Calculations on WMoN2 in No. 25 ([100] axis strained uniaxially by -2%) with PET-OMat-S (machine-learned potential) yield a mean atomic volume of 10.2 Å3/atom.
Calculations on NbO2 in No. 141 ([001] axis strained uniaxially by +1.5%) with GGA-PBEsol yield a mean atomic volume of 11.8 Å3/atom. Measurements on unstrained NbO2 (I41/a) find a volume of 11.69 Å³/atom (diffraction).
With MACE-MPA-0 (machine-learned potential), we obtain for half-Heusler ScPdSb in F-43m a mean atomic volume of 21.5 Å3/atom.
Calculations on RuCo3NiSi10 in Cm (at 12 GPa) with GGA-PBEsol yield a mean atomic volume of 12.3 Å3/atom.
With GGA-PBEsol, we obtain for PbSn4S5 in I4/mmm a mean atomic volume of 24.0 Å3/atom.
With GGA-PBE, we obtain for TiCo in P4/nmm a mean atomic volume of 13.6 Å3/atom.
With PET-OMat-S (machine-learned potential), we obtain for Co3Fe in No. 164 a mean atomic volume of 11.0 Å3/atom.
With GGA-PBE, we obtain for K2ClI in No. 123 a mean atomic volume of 40.2 Å3/atom.